Computed values

1. rhombohedral NaLuS2 (sodium lutetium sulfide) (R-3m, No. 166): HSE06 atomic volume 21.9 Å³ per atom; vs expt.: volume 21.49 Å³/atom (293 K, diffraction)
2. NaCaSbTe3 (Imm2): r²SCAN total magnetic moment per atom 0.00 μ_B/atom
3. monoclinic K2PdBr2F2 (Cm, No. 8): HSE06 calculated bandgap 2.72 eV
4. NaAgSnO3 (C2/m): r²SCAN G 39 GPa, Young's modulus E 103 GPa
5. trigonal CsBiMo2O8 (cesium bismuth molybdate) (P-3m1, No. 164): r²SCAN ρ 4.15 g/cc, energy relative to competing phases 29 meV/atom, E_coh per atom 5.11 eV/atom
6. CdIn4I6 (P4/mnc): r2SCAN+rVV10 ΔEf -0.57 eV/atom
7. cubic LiYRuH6 (F-43m, No. 216): r²SCAN max. k_t² 0.7 %, d33,max 3.7 pC/N, maximum longitudinal piezoelectric constant e33 0.35 C/m2, maximum e31,f 0.33 C/m2, piezoelectric voltage coefficient g33 along the direction of its maximum 30.6 mV m/N, highest thin-film figure of merit for energy harvesting (e31,f²/ε) 0.9 GPa
8. cubic CaTl3 (Pm-3m, No. 221): r2SCAN, from the optical spectrum plasma frequency ωp of the free electrons 7.33 eV
9. tetragonal Al3Ge5Si2As2 (P-4m2, No. 115): PBEsol, quasi-harmonic to first order direction-averaged linear CTE at room temperature from PBEsol 4.2 ppm/K, PBEsol mean coefficient of linear thermal expansion (CLTE) between 300 and 1000 K 5.0 ppm/K, mode-averaged Grüneisen parameter at room temperature calculated with the PBEsol functional 0.53, PBEsol thermal pressure coefficient at room temperature 0.88 MPa/K
10. monoclinic Mg2NbN3 (C2/m, No. 12): HSE06 calculated bandgap 1.78 eV
11. tetragonal ZrTc2 (I4/mmm, No. 139): r²SCAN ΔEf -0.19 eV/atom
12. monoclinic PbP2O6 (C2, No. 5): r2SCAN, of the electrons alone, at long wavelengths index of refraction 1.665, optical birefringence 0.050; vs expt.: PbP2O6 (amorphous): refractive index 1.772 (at 546.1 nm)
13. NaAcTi2O6 (Amm2): r²SCAN ρ 6.12 g/cc, energy relative to competing phases -15 meV/atom, E_coh per atom 6.42 eV/atom
14. hexagonal Y5Ir3 (P6_3/mcm, No. 193): r²SCAN total magnetic moment per atom 0.00 μ_B/atom
15. monoclinic SrHg3Bi (Cm, No. 8): r²SCAN atomic volume 30.0 Å³ per atom
16. tetragonal GaZr2GeTe2 (P-4m2, No. 115): r2SCAN+rVV10 ρ 7.46 g/cc, energy relative to competing phases 8 meV/atom, E_coh per atom 4.89 eV/atom, D(EF) 0.19 per eV per atom
17. orthorhombic InOBr (indium oxybromide) (Pmmn, No. 59): r²SCAN atomic volume 22.2 Å³ per atom
18. monoclinic Sb2SiO5 (C2/c, No. 15): r2SCAN, of the electrons alone, at long wavelengths index of refraction 1.854, optical birefringence 0.260
19. hexagonal InTi4N3 (P6_3/mmc, No. 194): PBEsol total magnetic moment per atom 0.00 μ_B/atom
20. trigonal Mn2TiS6 (P-3m1, No. 164): r2SCAN+rVV10 largest principal effective mass of holes 1.56 m₀, separation ΔE between the top valence band and the next lower band at the hole band edge 0.27 eV, minimum energy separation to the next conduction band for states near the CBM 0.30 eV, minimum splitting between the top two valence bands near the VBM 0.00 eV
21. monoclinic CaRhH7 (Cm, No. 8): r²SCAN total magnetic moment per atom 0.00 μ_B/atom
22. monoclinic HfZrO4 (HZO) (P2_1/c, No. 14): r²SCAN (remark: without LO-TO splitting) top zone-centre optical mode 785 cm⁻¹
23. orthorhombic SrTa2S4 (Imm2, No. 44), temperature: 300: Boltzmann equation in PET-MAD (on a structure that the potential relaxed and DFT didn't) average κL at room temperature (MLIP, BTE) 8.00 W m⁻¹ K⁻¹, κL along the highest-κL direction (BTE, MLIP, 300 K) 12.50 W m⁻¹ K⁻¹, lowest principal lattice thermal conductivity (LTC) at room temperature from a phonon BTE calculation with a machine learning potential (MLP) 3.40 W m⁻¹ K⁻¹, lattice thermal conductivity anisotropy ratio κ_max/κ_min at room temperature (BTE, machine-learned potential) 3.63, mean lattice contribution to the thermal conductivity at room temperature with all elements monoisotopic (Boltzmann equation, machine-learnt potential) 8.20 W m⁻¹ K⁻¹, average phonon broadening relative to mode frequency at room temperature from the BTE with a machine-learning force field 0.8 %
24. orthorhombic Li4SrN2 (Pmmm, No. 47): r²SCAN total magnetic moment per atom 0.00 μ_B/atom